Simulation summary

Formula  Space group  System  Theory  Remark  Result  experiment
orthorhombic Al4 C4 Si1  Pnma, #62  -  r2SCAN  -  BTE-calculated LTC along the a axis at 300 K using r2SCAN 18.28 W m-1 K-1; component of the lattice thermal conductivity tensor along b at 300 K (DFT-r2SCAN, BTE) 20.40 W m-1 K-1; lattice thermal conductivity κL in the c direction at 300 K from the phonon BTE with the r2SCAN functional 16.13 W m-1 K-1; phonon MFP at 50% of cumulative κL at 300 K from the Boltzmann transport equation with r2SCAN 73.1 nm; isotopically pure average lattice thermal conductivity at 300 K (r2SCAN, BTE) 18.39 W m-1 K-1; τ_4ph⁻¹/τ_tot⁻¹ for heat-carrying modes (r2SCAN-BTE, T = 300 K) 4.8 %  -
monoclinic radium titanium tantalum oxide (Ra3TiTa4O15)  Pc, #7  (001) face  r2SCAN  -  surface energy σ 0.94 J/m2  -
Sc2BiTe  Pbcm  -  r2SCAN  -  ΔEf -1.11 eV atom⁻¹  -
orthorhombic Mn3Zn11 intermetallic  Immm, #71  (012) face  r2SCAN  -  surface energy σ 1.14 J/m2  -
Y3Sc2Al3O12  Ia-3d  -  r2SCAN+rVV10  -  magnetic moment 0.00 Bohr magnetons per atom  -
orthorhombic zinc chromium nitride (ZnCrN2)  Pna2_1, #33  -  r2SCAN  -  B0 181 GPa  -
cubic calcium magnesium oxide (CaMg3O4)  Pm-3m, #221  -  r2SCAN  -  B0 148 GPa  -
trigonal tungsten carbide (W2C)  P-31m, #162  -  r2SCAN  -  average interband ε2 from 800 to 2500 nm 48.1; average 700–1350 nm optical absorption per particle volume for a small spherical nanoparticle in water 5.1 μm² per μm³; average 400–700 nm optical absorption per particle volume for a small spherical nanoparticle in water 12.4 μm² per μm³  -
zircon-type SmVO4  -  -  r2SCAN  -  BTE-calculated LTC along the a axis at 300 K using r2SCAN 8.20 W m-1 K-1; component of the lattice thermal conductivity tensor along b at 300 K (DFT-r2SCAN, BTE) 8.20 W m-1 K-1; lattice thermal conductivity κL in the c direction at 300 K from the phonon BTE with the r2SCAN functional 10.43 W m-1 K-1; phonon MFP at 50% of cumulative κL at 300 K from the Boltzmann transport equation with r2SCAN 43.4 nm; isotopically pure average lattice thermal conductivity at 300 K (r2SCAN, BTE) 9.04 W m-1 K-1; τ_4ph⁻¹/τ_tot⁻¹ for heat-carrying modes (r2SCAN-BTE, T = 300 K) 6.3 %  -
cubic calcium tantalum oxide (Ca4Ta6O19)  I23, #197  -  HSE06  -  theoretical direct gap Eg^dir 4.33 eV  -
Sc6FeCu5  Immm  -  r2SCAN  -  magnetic moment 0.00 Bohr magnetons per atom  -
triclinic F1 Lu1 O3 Se1  P-1, #2  -  r2SCAN  -  cell volume per atom 15.5 Å3/atom  -
tetragonal Zr4RhGa intermetallic  I422, #97  -  r2SCAN  -  shear modulus 38 GPa; Young's modulus 104 GPa  -
trigonal Hf1 S1 Te1  P3m1, #156  -  r2SCAN+rVV10  -  magnetic moment 0.00 Bohr magnetons per atom  -
monoclinic C1 N5 O2 Rb1  Cc, #9  -  r2SCAN+rVV10  -  cell volume per atom 14.4 Å3/atom  volume = 14.79 Å³/atom (100 K, diffraction)
zincblende HgTe  -  temperature: 300  HSE06  without scattering by electrons  largest principal value of the lattice thermal conductivity tensor at 300 K (HSE06, phonon BTE) 2.47 W m-1 K-1; mean lattice contribution to the thermal conductivity at 300 K with all elements monoisotopic (Boltzmann equation, HSE06) 2.48 W m-1 K-1; a-axis lattice thermal conductivity at 300 K (BTE, HSE06) 2.47 W m-1 K-1; HSE06-BTE κl ∥ b at 300 K 2.47 W m-1 K-1; c-axis κl at T = 300 K obtained by solving the BTE at the HSE06 level 2.47 W m-1 K-1  thermal conductivity = 2 W/(m K) (sphalerite, 300 K), thermal conductivity = 0.02 W/(cm K), or 2 W/(m K)
rhombohedral bismuth telluride (Bi10Te3)  R-3m, #166  -  Boltzmann equation in r2SCAN+rVV10  -  coherence fraction κC/(κP + κC) at 300 K from r2SCAN BTE calculations 9.00 %; mean phonon Γ/ω at 300 K (r2SCAN BTE) 1.40 %  -
orthorhombic Mg3Zn2Ga3 intermetallic  Pmmm, #47  -  r2SCAN, with independent particles  -  extinction coefficient k of the film at 365 nm 3.94; film RI at 365 nm 0.82  -
monoclinic Hg3 S2 Se1  C2, #5  -  vdW-DF-cx  -  density ρ 8.55 g/cm3; formation energy ΔEcp relative to the most competing phases -5 meV atom⁻¹  -
ilmenite-type MgGeO3  R-3, #148  -  HSE06  -  a-axis lattice thermal conductivity at 300 K (BTE, HSE06) 17.60 W m-1 K-1; HSE06-BTE κl ∥ b at 300 K 17.60 W m-1 K-1; c-axis κl at T = 300 K obtained by solving the BTE at the HSE06 level 13.68 W m-1 K-1; κ-weighted median phonon MFP (HSE06, BTE, 300 K) 62.3 nm; mean lattice contribution to the thermal conductivity at 300 K with all elements monoisotopic (Boltzmann equation, HSE06) 16.72 W m-1 K-1; HSE06-BTE ratio of four-phonon to total scattering for heat-conducting modes at T = 300 K 3.0 %  -
orthorhombic lead gallium oxide (PbGa2O5)  Cmcm, #63  -  r2SCANh  -  ΔEf -1.57 eV atom⁻¹  -
monoclinic Mg7Pd2Ga2 intermetallic  C2/m, #12  (11-1) face  r2SCAN  -  work function φ 3.79 eV  -
tetragonal Hf3MnPt12 intermetallic  P4/mmm, #123  -  r2SCAN  -  shear modulus 102 GPa; Young's modulus 269 GPa  -
trigonal In1 S3 Si1  P-31m, #162  -  r2SCAN+rVV10  -  r2SCAN-BTE phonon thermal conductivity at 300 K, maximised over all directions 6.88 W m-1 K-1  -
Li4Ni3Sn(PO4)4  Pm  -  HSE06, on the structure from r2SCAN+U  -  high-frequency relative permittivity 3.10  -
hexagonal MnCo5 intermetallic  P-62m, #189  -  r2SCAN  -  density ρ 8.60 g/cm3; formation energy ΔEcp relative to the most competing phases 160 meV atom⁻¹; energy of cohesion 4.39 eV atom⁻¹; DOS at the Fermi level 0.71 per eV per atom  -
orthorhombic YSc2Rh intermetallic  Pnma, #62  -  Meep, on r2SCAN  -  365 nm extinction ratio as a wire-grid polarizer 28.0 dB; transmission of the wire grid at 365 nm 66 %  -
chalcopyrite BeSnAs2  -  -  r2SCAN+rVV10  -  BTE-calculated LTC along the a axis at 300 K using r2SCAN 26.34 W m-1 K-1; component of the lattice thermal conductivity tensor along b at 300 K (DFT-r2SCAN, BTE) 26.34 W m-1 K-1; lattice thermal conductivity κL in the c direction at 300 K from the phonon BTE with the r2SCAN functional 22.78 W m-1 K-1; phonon MFP at 50% of cumulative κL at 300 K from the Boltzmann transport equation with r2SCAN 238.6 nm; isotopically pure average lattice thermal conductivity at 300 K (r2SCAN, BTE) 26.86 W m-1 K-1; τ_4ph⁻¹/τ_tot⁻¹ for heat-carrying modes (r2SCAN-BTE, T = 300 K) 7.6 %  -
zinc-blende CdS  F-43m  -  r2SCAN  -  BTE-calculated LTC along the a axis at 300 K using r2SCAN 15.21 W m-1 K-1; component of the lattice thermal conductivity tensor along b at 300 K (DFT-r2SCAN, BTE) 15.21 W m-1 K-1; lattice thermal conductivity κL in the c direction at 300 K from the phonon BTE with the r2SCAN functional 15.21 W m-1 K-1; phonon MFP at 50% of cumulative κL at 300 K from the Boltzmann transport equation with r2SCAN 174.3 nm; isotopically pure average lattice thermal conductivity at 300 K (r2SCAN, BTE) 16.04 W m-1 K-1; τ_4ph⁻¹/τ_tot⁻¹ for heat-carrying modes (r2SCAN-BTE, T = 300 K) 32.3 %  CdS (greenockite, P63mc): thermal conductivity = 14 W/(m K) (in the basal plane), thermal conductivity = 16 W/(m K) (along c)
cubic ruthenium germanide (Ru3Ge7)  Im-3m, #229  (111) face  PBEsol  -  work function φ 4.59 eV  -
α-SnSe  -  -  HSE06  -  theoretical direct gap Eg^dir 1.30 eV  smallest direct gap = 1.3 eV
tetragonal sodium aluminum telluride (NaAlTe2)  I4/mcm, #140  -  r2SCAN  -  r2SCAN electronic dielectric constant 6.62  -